ZrMgBaSe4 (P4/nbm) was studied in PET-OMAD-S+D3(BJ) (machine-learned potential), where its shear modulus (Hill average) equals 10.53 GPa, its Young's modulus (Hill average) equals 28.12 GPa, its elastic constant C11 equals 56.69 GPa, its elastic constant C12 equals 8.19 GPa, its elastic constant C13 equals 13.63 GPa and its elastic constant C33 equals 76.15 GPa.

CdTl2GeS4 (I-42m) was studied in TPSSh, where its volume equals 25 Å³/atom.

ScGaAlN3 (Imm2) (at 5 GPa) was studied in r2SCAN (remark: without LO-TO splitting), where its top optical phonon equals 669 cm-1.

HfAg2Cl6 (R-3) was studied in PET-MAD-S 1.6 (machine-learned potential), where its volume equals 25 Å³/atom.

Within PBEsol0, Bi3Zn2Ba4P (Cm) is found to have a calculated band gap of 1.3 eV.

Within r2SCAN, CsFrAt2 (P4/mmm) is found to have a lattice constant a of 6.731 Å, a lattice constant c of 4.760 Å, a density of 5.974 g/cm³, a mean distance to the nearest neighbour of 4.122 Å, a shortest distance from At to its first shell of neighbours of 4.122 Å and a longest distance from At to its first shell of neighbours of 4.122 Å.

TeS (P1) (under biaxial strain of -3% in the (001) plane) was studied in r2SCAN (remark: doubtful: it relaxed to a cell whose proportions differ from the given one's by over 8%; without LO-TO splitting), where its top optical phonon equals 425 cm-1.

Within r2SCANh, B3N2P (I-4m2) is found to have a calculated smallest direct gap of 2.615 eV.

Experimentally, GeTe (Fm-3m) at ambient pressure has a volume of 26.81 Å³/atom (diffraction). Within HSE06, alpha-germanium telluride (R3m) (2 GPa) is found to have a volume of 26 Å³/atom.

Within r2SCAN, ZnAg2GeS3Te (Cm) (lattice parameters set to Ag2ZnSnS3Te values) (remark: without LO-TO splitting) is found to have a top optical phonon of 333 cm-1.

Ga2SiTe (I-42d) (ε = +2% along [001], all other strain components zero) was studied in PBEsol+D3, where its energy relative to the unstrained cell equals 2.811 meV/atom and its uniaxial stress, positive in tension equals 1.801 GPa.

AgTaCl6 (R-3) (+0.75% biaxial strain in the (0001) plane) was studied in RS-DDH+SOC, where its calculated smallest direct gap equals 4.112 eV.